Computed values

## Eu2CuZnSn2 (P3m1)
r2SCAN results
remark: metallic, and in good metals electrons carry most of the heat
Debye sound velocity: 2.19 km s⁻¹
longitudinal sound velocity along the fastest direction: 4.07 km s⁻¹
minimum acoustic velocity v_min over all propagation directions: 1.36 km s⁻¹
characteristic acoustic impedance of the polycrystalline material: 25.6 MRayl
Cahill's glass limit of the phonon thermal conductivity at 300 K: 0.47 W/(m K)

## Y2Co2GeC (Immm)
r2SCAN results
remark: the magnetic order is undecided
net magnetization: 0.00 Bohr magnetons per atom

## LiAg2VO4 (I-4)
r2SCAN+rVV10 results
cell volume per atom: 12.9 Å³ per atom

## Fe2OCl4 (Cmc21)
r2SCAN+U+rVV10 results
calculated density: 3.04 g cm⁻³
energy relative to competing phases: 149 meV per atom

## ScBeAl (P-62m), no spin
r2SCAN results
cell volume per atom: 16.2 Å³ per atom

## lithium manganese dioxide (C2/c)
r2SCAN+U results
E_form: -2.14 eV per atom
observed: LiMnO2 (Pmmn): formation enthalpy -839.4 kJ/mol (powder, 300 K)

## Hg2NI (P63/mmc)
r2SCAN+D4 results
calculated density: 7.95 g cm⁻³
energy relative to competing phases: 377 meV per atom

## Fe2Ni3Pt3 (R-3m)
r2SCAN results
highest magnetic moment on any atom: 3.40 μ_B
μ_0M_s: 1.13 T
modulus of the electron spin polarization P(E_F): 49 %
magnetic energy difference ΔE = E_other − E_FM (lowest-energy other order): 32 meV per magnetic atom

## MoSCl (F-43m)
r2SCAN+rVV10 results
E_form: -1.14 eV per atom

## sodium fluorotitanate (Fddd)
r2SCAN results
calculated energy band gap: 5.25 eV

## perovskite KCuF3 (I4/mcm)
r2SCAN+rVV10 results
current spin polarization along the optimal direction: 0.0 %
largest altermagnetic band splitting: 0.00 eV
avg. altermagnetic splitting ΔE_avg: 0.000 eV
energy by which the lowest altermagnetic ordering is favored over its best non-AM competitor: -35.1 meV per magnetic atom

## TmCo2ScO6 (Pmn21)
PBE results
remark: 4f levels left out
calculated minimum vertical gap between the valence and conduction bands: 0.53 eV

## barium zirconium borate (R-3)
r2SCANh results
E_form: -3.20 eV per atom

## KU2O6 (Fm-3m)
r2SCAN+U results
calculated density: 6.71 g cm⁻³
energy relative to competing phases: 43 meV per atom

## CoFeF6 (P21/c), transition: Néel
r2SCAN+U linear response, Monte Carlo results
linear-response Néel temperature T_N: 377 K

## Mn2NbSn (P42/mmc)
r2SCAN results
net magnetization: 0.00 Bohr magnetons per atom

## FeB-type zirconium monosilicide
PBE results
calculated density: 5.58 g cm⁻³
energy relative to competing phases: -92 meV per atom
energy of cohesion: 6.32 eV per atom
density of states at the Fermi level: 0.25 per eV per atom
observed: density 5.6 g/cm³

## CsMgFeSe3 (Cmcm)
r2SCAN+rVV10 results
cell volume per atom: 27.8 Å³ per atom

## Rb3PdF5 (P4/mbm)
r2SCAN results
calculated energy band gap: 2.80 eV

## TiP2S6 (R3)
r2SCAN results
cell volume per atom: 23.4 Å³ per atom
observed: TiP2S6 (Fdd2): volume 24.13 Å³/atom (diffraction)

## AgBa2SbO6 (I4/m)
r2SCAN+rVV10 results
cell volume per atom: 14.4 Å³ per atom

## ordered W0.75Mo0.25O2 (P1), no spin
r2SCAN results
E_form: -2.07 eV per atom

## La2CSe (R-3m)
PBE results
E_form: -0.99 eV per atom

## Ca2HgSn (Fm-3m)
r2SCAN results
calculated density: 5.93 g cm⁻³
energy relative to competing phases: -45 meV per atom
energy of cohesion: 2.71 eV per atom